Simulation summary

Crystal; Symmetry; System; Method; Result; measured
BaNi4Ge4; I4/m; -; DFT-r2SCAN; total magnetic moment per atom 0.00 μB/atom; -
Zn2Co3FeO8; R-3m, no. 166; -; r2SCAN+U; total magnetic moment per atom 0.00 μB/atom; -
Sc2Fe17; R-3m; -; DFT-r2SCAN; total magnetic moment per atom 2.25 μB/atom; -
BeGa2Te4; I-4, no. 82; -; r2SCAN+rVV10; V/N 28.3 Å3/atom; -
BaFe2Se4; I4/m, no. 87; -; DFT-HSE06; "highest magnetic moment on any atom 3.63 μB; μ_0M_s 0.00 T"; ordered moment 2.09 μB (for Fe, at 2 K, by neutron diffraction, on a powder)
NaCa4Sb3; I4/mcm; -; DFT-PBE; total magnetic moment per atom 0.10 μB/atom; -
Ca2RuH6; Fm-3m, no. 225; -; derived from r2SCAN and from the RPA on formation and cohesion (on PBE's orbitals); RPA correction to the formation energy 0.09 eV/atom; -
PbGeTeSe; Pmn21; -; DFT-PBE; V/N 29.2 Å3/atom; -
Mn2RhCl6; Pnnm, no. 58; -; r2SCAN+rVV10; total magnetic moment per atom 0.00 μB/atom; -
Li4Si3O8; I-4, no. 82; -; DFT-HSE06; calculated smallest direct band-gap energy E_g,dir 7.24 eV; -
Sn2(BF4)F3; Ccc2, no. 37; -; r2SCAN+rVV10; V/N 14.7 Å3/atom; Sn2(BF4)F3 (P21/c): volume 16.80 Å³/atom (diffraction)
Fe(OH)Cl2·H2O; P1, no. 1; -; HSE06+D3; enthalpy of formation -1.19 eV/atom; -
NaMnAs; P4/nmm, no. 129; transition: Néel; PBE linear response, mean field; mean-field Néel temperature T_N from linear-response theory 1265 K; -
CsCuO2; C2/c, no. 15; no spin; r2SCAN+U; V/N 22.0 Å3/atom; CsCuO2 (Cmcm): volume 21.59 Å³/atom (diffraction)
Cs2FeF6; I4/mmm, no. 139; -; DFT-PBE; "highest magnetic moment on any atom 2.99 μB; μ_0M_s 0.24 T; FM stabilisation energy against the most favourable competing order 0.0 meV per magnetic atom"; -
Sc2ON; I41/amd, no. 141; -; DFT-r2SCAN; total magnetic moment per atom 0.00 μB/atom; -
Mg2Pt; P-3m1; -; DFT-PBE; V/N 17.2 Å3/atom; -
Ta2Ni5; C2/m, no. 12; -; DFT-PBE; enthalpy of formation -0.34 eV/atom; -
PbRuO3; Imma, no. 74; -; DFT-r2SCAN; V/N 12.4 Å3/atom; -
germanium diiodide (GeI2); R-3m, no. 166; -; r2SCAN+rVV10; total magnetic moment per atom 0.00 μB/atom; -
Ni3Fe3Se5S3; Pm, no. 6; -; DFT-r2SCAN; total magnetic moment per atom 0.01 μB/atom; -
Y2Co2SnC; Immm; -; DFT-r2SCAN; V/N 18.1 Å3/atom; -
calcium zinc oxysulfide (CaZnOS); P3m1, no. 156; -; DFT-r2SCAN; enthalpy of formation -2.08 eV/atom; -
Ba3Fe2O7; P3m1, no. 156; -; r2SCAN+U; total magnetic moment per atom 0.00 μB/atom; -